Ce(AsO4)F (Pnma): theory against experiment

Volume. In the lab it is 14.33 Å³/atom (120 K, diffraction). Calculations give 14.73 Å³/atom with r2SCAN and 14.56 Å³/atom with r2SCAN+rVV10.